Simulation summary

Within r²SCAN+rVV10, tetragonal BaAg2GeS4 [I-42m] is found to have a heat of formation of -0.93 eV atom⁻¹.

trigonal SnHf2S6 [P-31m] was studied in GGA-PBE, where its heat of formation equals -1.12 eV atom⁻¹.

Within r2SCAN meta-GGA, monoclinic K3SbS2F4 [C2] is found to have a heat of formation of -2.16 eV atom⁻¹.

In the lab, MgAl2H8 (P-3m1) shows a formation enthalpy of -80.33 kJ/mol (powder, Calvet microcalorimetry). Within vdW-DF-cx, monoclinic MgAl2H8 (magnesium tetrahydroaluminate) [P2] is found to have a heat of formation of 0.00 eV atom⁻¹.

tetragonal AlAg4Ca4 [I4/mmm] was studied in r2SCAN meta-GGA, where its heat of formation equals -0.29 eV atom⁻¹.

tetragonal Ni4HfSi2 [P42/mnm] was studied in r2SCAN meta-GGA, where its heat of formation equals -0.64 eV atom⁻¹.

Within r²SCAN+U, monoclinic Sn2CrKO6 [Pm] is found to have a heat of formation of -1.98 eV atom⁻¹.

Within r2SCAN meta-GGA, orthorhombic Fe4Ti3Ge4 [Immm] is found to have a heat of formation of -0.33 eV atom⁻¹.

monoclinic HoRbCl4 [P2/c] was studied in r2SCAN meta-GGA, where its heat of formation equals -2.52 eV atom⁻¹.

Ho6RuAu2 [P-62m] was studied in r2SCAN meta-GGA, where its heat of formation equals -0.59 eV atom⁻¹.

K2Sn2BiSb [P3m1] was studied in HSE06 hybrid DFT, where its heat of formation equals -0.34 eV atom⁻¹.

monoclinic NaK3S2 [P21/m] was studied in HSEsol, where its heat of formation equals -1.17 eV atom⁻¹.

tetragonal Ti2BaAs2O [P4/mmm] was studied in r2SCAN meta-GGA, where its heat of formation equals -1.82 eV atom⁻¹.

Within r²SCAN+rVV10, tetragonal WFeO4Cl [P4/nmm] is found to have a heat of formation of -1.92 eV atom⁻¹.

Within r²SCAN+rVV10, orthorhombic KAuO2 (potassium aurate(III)) [Cmcm] is found to have a heat of formation of -0.91 eV atom⁻¹.

Within r2SCAN meta-GGA, LuSc3S6 [C2/m] is found to have a heat of formation of -2.22 eV atom⁻¹.

orthorhombic GaNaBr2Cl2 [Fmm2] was studied in r²SCAN+rVV10, where its heat of formation equals -1.44 eV atom⁻¹.

Within r2SCAN meta-GGA, Ti2PbBi [P-6m2] is found to have a heat of formation of -0.19 eV atom⁻¹.

Within r2SCAN meta-GGA, Ca2EuO3 [P-3m1] is found to have a heat of formation of -3.13 eV atom⁻¹.

Mn3Br5 [Pm] was studied in PBE+U, where its heat of formation equals -0.99 eV atom⁻¹.

Within r²SCAN+D4, triclinic Si3H8O3 [P1] is found to have a heat of formation of -0.86 eV atom⁻¹.

orthorhombic AgNaO [Cmme] was studied in r2SCAN meta-GGA, where its heat of formation equals -0.88 eV atom⁻¹.

Within r²SCAN+rVV10, tetragonal HgB2S4 [I-4] is found to have a heat of formation of -0.38 eV atom⁻¹.

Within r2SCAN meta-GGA, orthorhombic NiHfB [Pnma] is found to have a heat of formation of -0.63 eV atom⁻¹.